Computed values

NaLiCo2O4 in Pmm2, -2.4% uniaxial strain along [001], other dimensions held by DFT-PBE → calculated E$_g$ 0.00 eV
rhombohedral ordered In$_{0.8}$Al$_{0.2}$P in R3m, #160 by DFT (LDA) → calculated E$_g$ 1.02 eV [expt.: In0.8Al0.2P (P63mc): band gap = 1.8 eV (nanostructure, 300 K, broad cathodoluminescence peak assigned to the shell)]
monoclinic MgSiO$_3$ in Cm, #8, +0.75% isotropic strain within the (100) plane by DFT-PBEsol → calculated E$_g$ 1.67 eV [expt.: unstrained MgSiO3 (enstatite, Pbca): band gap = 8.8 eV (300 K, normal-incidence specular reflectance)]
GaAs, [110] axis strained uniaxially by +3% by LDA (VWN) (remark: doubtful: the gap is so narrow that the bands may be crossed or inverted) → calculated E$_g$ 0.03 eV [expt.: unstrained GaAs (cubic, F-43m): band gap = 1.42 eV (direct)]
rhombohedral ordered Cs$_{0.5}$Na$_{0.5}$F in R-3m, #166, +1% isotropic strain within the (0001) plane by DFT-PBE → calculated E$_g$ 5.40 eV
cubic Cs$_2$InCoF$_6$ in Fm-3m, #225 by DFT-PBEsol → calculated E$_g$ 0.00 eV
ZnCdGeSiO6 in R3, +3% uniaxial strain along [0001] by r2SCAN+rVV10 → calculated E$_g$ 2.94 eV
hexagonal Sc$_2$GaAlO$_6$ in P-6m2, #187, -2% isotropic strain within the (0001) plane by hybrid DFT (HSE06) → calculated E$_g$ 5.33 eV